First-principles data

According to r2SCAN+rVV10, Zr2PTe2 (P-3m1) has a magnetic moment of 0.00 μB/atom.
At the HSE level, Al3PSe3 (Pc, monoclinic) shows a magnetic moment of 0.00 μB/atom.
At the r2SCAN+U+rVV10 level, Fe2MoI6 (P-1, triclinic) shows a magnetic moment of 0.00 μB/atom.
At the GGA-PBE level, VPt3 (P6_3/mmc, hexagonal) shows a magnetic moment of 0.00 μB/atom. In experiments on VPt3 (Pm-3m), the saturation moment per atom is 0.025 μB (4.2 K, high-field magnetization to 150 kOe).
According to r2SCAN+rVV10, TiFeSb (P4/nmm, tetragonal) has a magnetic moment of 0.40 μB/atom.
According to r²SCAN, ScIr3B (Pm-3m, cubic) has a magnetic moment of 0.00 μB/atom.
According to r2SCAN+rVV10, MoO2Br2 (Cc, monoclinic) has a magnetic moment of 0.00 μB/atom.
At the GGA-PBE level, CaMgGe (Pnma, orthorhombic) shows a magnetic moment of 0.00 μB/atom.
At the HSEsol level, CsTlWO4 (Cm, monoclinic) shows a magnetic moment of 0.00 μB/atom.
According to r2SCAN+rVV10, CaSnF4 (P4/nmm) has a magnetic moment of 0.00 μB/atom.
At the GGA-PBEsol level, TlZnF3 (Pm-3m, cubic) shows a magnetic moment of 0.00 μB/atom.
According to HSE, Sc3GaO6 (Pna2_1, orthorhombic) has a magnetic moment of 0.00 μB/atom.
According to r²SCAN, Li5Mn4Ni3Sn4 (P-43m, cubic) has a magnetic moment of 1.07 μB/atom.
At the r²SCAN level, KFeCoAs2 (I-4m2, tetragonal) shows a magnetic moment of 0.00 μB/atom.
According to r2SCAN+U+rVV10, CoMnO2 (Pna2_1, orthorhombic) has a magnetic moment of 0.50 μB/atom.
According to r²SCAN, Mn2ZnP2 (P-4m2, tetragonal) has a magnetic moment of 0.00 μB/atom.
At the r²SCAN level, FeRhGe (F-43m, cubic) shows a magnetic moment of 1.00 μB/atom.
According to optB86b-vdW, KAuI4 (P2_1/c, monoclinic) has a magnetic moment of 0.00 μB/atom.
According to GGA-PBE, Gd2In (P63/mmc) has a magnetic moment of 5.00 μB/atom.
According to r²SCAN, KNi2P2 (I4/mmm, tetragonal) has a magnetic moment of 0.00 μB/atom.
At the r2SCAN+D4 level, BiCl3 (Cmcm, orthorhombic) shows a magnetic moment of 0.00 μB/atom.
At the r²SCAN level, InAl3As4 (I-42m) shows a magnetic moment of 0.00 μB/atom.
According to r2SCAN+U, KVSi2O6 (C2/c, monoclinic) has a magnetic moment of 0.20 μB/atom.
At the r²SCAN level, TbCd2 (P6/mmm, hexagonal) (remark: 4f moments left out) shows a magnetic moment of 0.05 μB/atom.
At the r²SCAN level, ZnPt(CN)4 (P4_2/mcm, tetragonal) shows a magnetic moment of 0.00 μB/atom.
At the r²SCAN level, SrRu3Ga2 (P6/mmm) shows a magnetic moment of 0.49 μB/atom.
According to r2SCAN+U, Sr3Co2O8 (R-3m) has a magnetic moment of 0.00 μB/atom.
At the r²SCAN level, TiAl2Si (I4/mmm, tetragonal) shows a magnetic moment of 0.00 μB/atom.
According to r2SCANh, ordered LiBr0.75Cl0.25 (R-3m, rhombohedral) has a magnetic moment of 0.00 μB/atom.
According to r²SCAN, LiTl2IrF6 (P-3m1, trigonal) has a magnetic moment of 0.00 μB/atom.
At the r²SCAN level, Li4Mn5O9 (P1) shows a magnetic moment of 1.17 μB/atom.
At the r2SCAN+rVV10 level, NaBaAs (P6_3/mmc, hexagonal) shows a magnetic moment of 0.00 μB/atom.